{"formula": "ordered Mg2Ta0.5Nb0.5N3", "sg": "Cm, monoclinic", "case": "+0.8% isotropic strain within the (100) plane", "xc": "r²SCANh", "calculated band gap [eV]": 3.89}
{"formula": "CdCoOS", "sg": "P4/nmm, tetragonal", "xc": "HSE", "net moment [μB per atom]": 0.71}
{"formula": "Si2CSn", "sg": "Fmm2, orthorhombic", "xc": "BEEF-vdW", "remark": "without LO-TO splitting", "top optical phonon [cm⁻¹]": 666}
{"formula": "Ti2Pt2GePb", "sg": "R3m, rhombohedral", "xc": "GGA-PBEsol", "mean electron mass [electron masses]": 0.67}
{"formula": "Ge6SiC", "sg": "P3m1, trigonal", "case": "-1.5% isotropic strain within the (0001) plane", "xc": "HSE", "calculated band gap [eV]": 0.00}
{"formula": "ScCoIr2B2", "sg": "Cccm", "xc": "r²SCAN", "density of states within about 0.4 eV of the Fermi level [states/eV per atom]": 0.405, "highest zone-centre vibration of the computed cell [cm⁻¹]": 832.9}
{"formula": "Mg2SeTe", "sg": "P4/mmm", "xc": "GGA-PBEsol", "shear modulus (Hill average) [GPa]": 37.43, "Young's modulus (Hill average) [GPa]": 91.88, "energy relative to the R3m structure [meV/atom]": 4.07, "Poisson's ratio (Hill average)": 0.228, "longitudinal speed of sound in a polycrystal [km/s]": 4.814}
{"formula": "intermetallic RhPtAl2", "sg": "Pmmm, orthorhombic", "xc": "HSE", "remark": "doubtful: it includes the strain energy of another functional's geometry", "energy of formation [eV per atom]": -1.22}
{"formula": "CaNiGeSi2", "sg": "I4mm, tetragonal", "xc": "GGA-PBEsol", "remark": "without LO-TO splitting", "top optical phonon [cm⁻¹]": 362}
{"formula": "intermetallic V6Mo", "sg": "R-3, rhombohedral", "case": "(0001)-plane biaxial strain: +3%, cell clamped out of plane", "xc": "r²SCAN+rVV10", "density of states within about 0.2 eV of the Fermi level [states/eV per atom]": 1.480, "energy relative to the unstrained cell [meV/atom]": 31.35, "mean in-plane stress, positive in tension [GPa]": 11.62}
{"formula": "yttrium chromium nitride (Y2CrN)", "sg": "R-3m, rhombohedral", "case": "+1.5% isotropic strain within the (0001) plane", "xc": "r²SCAN", "strain normal to the (0001) plane [%]": -0.699}
{"formula": "H2As2ZrO6", "sg": "P-3m1, trigonal", "xc": "rVV10", "volume [Å³ per atom]": 13.8}
{"formula": "barium hexafluoroiridate(IV) (BaIrF6)", "sg": "R-3m, rhombohedral", "case": "+0.75% isotropic strain within the (11-20) plane", "xc": "v2-sregTM", "net moment [μB per atom]": 0.12}
{"formula": "intermetallic PtAu2In", "sg": "P4/mmm, tetragonal", "xc": "MACE-MPA-0 (machine-learned potential)", "lowest optical phonon at the zone centre (negative if imaginary) [cm⁻¹]": 60.84}
{"formula": "ordered Mg0.75Hg0.25S0.5Se0.5", "sg": "R3m, rhombohedral", "xc": "GGA-PBEsol", "remark": "doubtful", "static permittivity": 9.6}
{"formula": "ordered In0.25Ga0.5Al0.25P0.5As0.5", "sg": "Cm, monoclinic", "xc": "GFN1-xTB (tight binding)", "highest zone-centre vibration of the computed cell [cm⁻¹]": 393.0}
{"formula": "strontium molybdenum fluoride (SrMoF6)", "sg": "P312, trigonal", "case": "(11-20)-plane biaxial strain: +1.6%, cell clamped out of plane", "xc": "GGA-PBEsol", "largest spin moment on one atom [μB]": 1.237, "energy relative to the unstrained cell [meV/atom]": 2.098, "mean in-plane stress, positive in tension [GPa]": 1.218}
{"formula": "MoCl6", "sg": "P-31m", "case": "at 1 GPa", "xc": "LDA", "remark": "without LO-TO splitting", "top optical phonon [cm⁻¹]": 405}
{"formula": "Ag2In", "sg": "Cmcm", "xc": "HSE", "volume [Å³ per atom]": 19.3}
{"formula": "PbSnSSe", "sg": "R3m, rhombohedral", "case": "at a pressure of 1 GPa", "xc": "HSE", "remark": "doubtful: the cell may not be fully relaxed", "calculated smallest direct gap [eV]": 0.177}
{"formula": "HfO2", "sg": "Pca21", "case": "-1% biaxial strain in the (001) plane", "xc": "r²SCAN0", "calculated smallest direct gap [eV]": 7.349, "expt.": "unstrained HfO2 (phase not stated): smallest direct gap = 5.9 eV"}
{"formula": "Mg2Ga", "sg": "P-62m", "xc": "GGA-PBEsol", "volume [Å³ per atom]": 19.7, "expt.": "Mg2Ga (P-62c): volume = 20.15 Å³/atom (diffraction)"}
{"formula": "In3GaTe2Se2", "sg": "R3m", "xc": "PET-MAD-S 1.6+D3(BJ) (machine-learned potential)", "elastic constant C44 [GPa]": 10.45, "Poisson's ratio (Hill average)": 0.265}
{"formula": "HfSiC2", "sg": "R3m, rhombohedral", "xc": "PBE0", "calculated band gap [eV]": 2.77}